Simulation summary

With OFR2, we obtain for CaCdCu₄O₆ (Pmm2) (-1.5% biaxial strain in the (100) plane) a calculated E_gap of 0.00 eV.
With hybrid DFT (HSE06), we obtain for MnBi₂ (Pnnm) (remark: not the ground state; doubtful: it relaxed to a cell whose proportions differ from the given one's by over 8%) an E_form of 0.00 eV/atom.
With DFT-PBEsol, we obtain for Ba₂NiAuAs₂ (P-6m2) (remark: doubtful) a Drude plasma energy ħω_p along the c axis of 0.314 eV.
Calculations on CuGa₃Sb₂Te₂ (P-4m2) (on the lattice of CuGa3As2Te2) with hybrid DFT (HSE06) yield a calculated E_gap of 1.02 eV.
Calculations on yttrium niobate (YNbO₄) (P2/c) (-2.4% uniaxial strain along [100]) with HISS yield a calculated E_gap of 5.92 eV. When unstrained YNbO4 (monoclinic fergusonite, C2/c) is measured, the band gap is 4.56 eV (powder, 300 K, diffuse reflectance).
Calculations on CdZn₃SeS₂Te (Cm) with PET-OMAD-S (machine-learned potential) yield a Voigt–Reuss–Hill shear modulus of 24.09 GPa, a VRH-averaged elastic modulus E of 63.50 GPa, a highest Gamma-point phonon wavenumber of the calculated cell of 288.1 cm⁻¹, a mixing enthalpy with respect to Cm CdZn₃S₃Te and Cm CdZn₃Se₃Te of 4.498 meV atom⁻¹, a polycrystalline Poisson's ratio ν (Hill average) of 0.318 and a polycrystalline longitudinal sound velocity of 4.191 km/s.
Calculations on 8H-SiC (P63mc) (+1% biaxial strain in the (0001) plane) with PET-OMat-S (machine-learned potential) yield a lattice thermal conductivity (κxx + κyy + κzz)/3 at 300 K of 270.0 W/m-K, a κL perpendicular to c at 300 K of 304.0 W/m-K, a c-axis component of the lattice thermal conductivity tensor at 300 K of 202.0 W/m-K and a mean κ_lat of the monoisotopic crystal at T = 300 K of 299.9 W/m-K. When unstrained SiC (6H, P63mc) is measured, the thermal conductivity is 273 W/(m K) (single crystal, along c, 300 K, semi-insulating). When unstrained SiC (α, P63mc) is measured, the thermal conductivity is 490 W/(m K) (300 K) and the thermal conductivity is 490 W/(m K) (in the basal plane).
Calculations on AlAsSiSe (P3m1) (+2% uniaxial strain along [11-20], other dimensions held) with PET-MAD-S 1.6+D3(BJ) (machine-learned potential) yield a minimum optical phonon frequency ω_min at the Γ point (imaginary modes negative) of 73.06 cm⁻¹.
Calculations on carbon dioxide (CO₂) (R-3c) with r²SCAN+D3(BJ) yield a minimum optical phonon frequency ω_min at the Γ point (imaginary modes negative) of 23.22 cm⁻¹.
Calculations on Ba₂GaSi (Amm2) with DFT (r2SCAN) yield an E_form of -0.50 eV/atom.
With DFT-PBEsol, we obtain for Pd₂Cu (I4/mmm) (remark: without LO-TO splitting) a highest phonon wavenumber at q = 0 (without LO–TO splitting) of 229 cm⁻¹.
With DFT (r2SCAN), we obtain for LaCuN (P42/mmc) a volumetric mass density of 6.967 g/cc, a mean NN distance of 2.132 angstrom, a cell length a of 3.784 angstrom, a length of lattice vector c of 7.207 angstrom and a ⟨d⟩ from the Cu site to its 2 NNs of 1.892 angstrom.
With hybrid DFT (HSE06), we obtain for Hf₃NbCN₂ (I4mm) an E_form of -1.20 eV/atom.
Calculations on V2WIn (P4/mmm) with DFT (r2SCAN) yield a bulk modulus B0 of 167 GPa.
Calculations on CdZrIrNi (F-43m) with optB86b-vdW yield a minimum optical phonon frequency ω_min at the Γ point (imaginary modes negative) of 123.5 cm⁻¹.
With hybrid DFT (HSE06), we obtain for Mn2RuC6As6 (P-31m) (remark: without LO-TO splitting) a highest phonon wavenumber at q = 0 (without LO–TO splitting) of 1164 cm⁻¹.